- tetragonal TaIr₂Cu (I4/mmm): OFR2 density of states within about 0.2 eV of the Fermi level 0.522 states/eV per atom, mean Fermi velocity 5.399 10⁵ m/s
- In2PbGeTe2 (Cm), +1% biaxial strain in the (001) plane: r2SCAN+rVV10 lowest optical phonon at the zone centre (negative if imaginary) 28.59 cm⁻¹
- trigonal Pb₂MgS₃ (P-3m1): PET-OMat-S (machine-learned potential) (remark: without LO-TO splitting) highest zone-center phonon 263 cm-1
- ScBrI2 (Cm): HSE06+D3(BJ) theoretical band gap 3.35 eV
- cubic LaInF₆ (Fm-3m): r2SCAN mean electronic relative permittivity 1.959, long-wavelength refractive index (mean over directions) 1.400, birefringence (extraordinary less ordinary index) 0.000
- rhombohedral PbAs₂Te₄ (R-3m): optB88-vdW (remark: without LO-TO splitting) highest zone-center phonon 177 cm-1
- hexagonal AuCu₆Ge (P-6m2): r2SCAN density of states within about 0.2 eV of the Fermi level 0.315 states/eV per atom
- orthorhombic K₂MgH₃F (Immm), +1% (001) biaxial strain: PET-MAD-S 1.6 (machine-learned potential) volume 15.7 Å³/atom
- monoclinic Sn₃SiGe₄ (Cm), under uniaxial strain of +3% in the [001] direction, other dimensions fixed: PET-OMat-S (machine-learned potential) (remark: without LO-TO splitting) highest zone-center phonon 314 cm-1
- monoclinic Sr₂MnMgO₂Se₂ (Cm): r2SCAN highest zone-centre vibration of the computed cell 646.0 cm⁻¹, largest spin moment on one atom 3.900 μB
- YGaV2O8 (I-4), on the lattice of YScV2O8: HSEsol theoretical band gap 3.15 eV
- CaLaRu2Sn2 (P4mm): HSE06 (remark: without LO-TO splitting) highest zone-center phonon 224 cm-1
- monoclinic AlBiS₂ (C2/c): r2SCAN volume 22.0 Å³/atom
- MgTiO3 (Cmc21): r2SCAN (remark: doubtful: two programs disagree under PBEsol) static dielectric constant 148.7 [experimental value: MgTiO3 (R-3): static permittivity = 17 (ceramic, at 5 GHz)]
- Pb4CdSTe4 (R3m), +3.6% shear strain between [11-20] and [1-100]: PET-OMat-S (machine-learned potential) energy relative to the unstrained cell 0.878 meV/atom, shear stress 0.219 GPa
- WP2 (C2/m), +3% uniaxial strain along [100]: HSE06 theoretical band gap 0.00 eV [experimental value: unstrained WP2 (Cmc21): band gap = 0 eV (a metal, no gap)]
- red zinc diphosphide, [001] axis strained uniaxially by -1.5%: r2SCAN+D3(BJ) mean electronic relative permittivity 9.040, long-wavelength refractive index (mean over directions) 3.007 [experimental value: unstrained ZnP2 (P41212): refractive index = 3.115 (single crystal, at 632.8 nm, along c, 293 K)]
- monoclinic sodium metaborate (Cc): mBJ electron effective mass 0.70 m_e
- Sc3ZnAl2 (P4/mmm), +1.5% biaxial strain in the (110) plane: r2SCAN volume 19.4 Å³/atom
- triclinic CH₂N₄ (P1), at a pressure of 6 GPa: r2SCAN+D3(BJ) lowest optical phonon at the zone centre (negative if imaginary) 152.4 cm⁻¹
- tetragonal Pt₂Pd₃ (I4/mmm), +1.5% (110) biaxial strain: r2SCAN lowest optical phonon at the zone centre (negative if imaginary) 55.06 cm⁻¹
- cotunnite HfO2 (Pnma), -1.2% biaxial strain in the (001) plane: r2SCAN static dielectric constant 24.0 [experimental value: HfO2 (phase not stated): static permittivity = 25 (gate dielectric)]
- cubic K₂SCl₆ (Fm-3m): r2SCAN hole mass (harmonic mean over directions) 1.889 m_e
- orthorhombic Sc₂S₂Se (Immm): r2SCAN lattice constant a 3.763 Å, lattice constant b 5.112 Å, lattice constant c 11.86 Å, density 3.392 g/cm³, mean distance to the nearest neighbour 2.590 Å
- tetragonal RbHI₂ (I4/mcm), lattice parameters set to CsHI₂ values: PBEsol static dielectric constant 10.3
- SrAuAs (P-6m2): PET-MAD-S 1.6 (machine-learned potential) (remark: without LO-TO splitting) highest zone-center phonon 150 cm-1
- monoclinic CdInGaSe₂Te₂ (C2): SCAN+rVV10 electron effective mass 0.14 m_e
- tetragonal LaAu₅Zn (I-4m2): PBEsol density 14.87 g/cm³, mean distance to the nearest neighbour 2.779 Å, lattice constant a 7.082 Å, lattice constant c 5.296 Å, mean distance from the La site to its 12 nearest neighbours 3.212 Å
- tetragonal Zr₂WRh (P4/mmm): rSCAN volume 18.1 Å³/atom
- orthorhombic Li₂InCl₃ (Immm): HSE06 lowest optical phonon at the zone centre (negative if imaginary) -27.02 cm⁻¹
- cubic rubidium hexafluorohafnate(IV) (Fm-3m): r2SCAN volume 18.6 Å³/atom [experimental value: Rb2HfF6 (P-3m1): volume = 17.43 Å³/atom (diffraction)]
- Cs2NaHgF6 (Fm-3m), at 4 GPa: r2SCAN lowest optical phonon at the zone centre (negative if imaginary) 76.12 cm⁻¹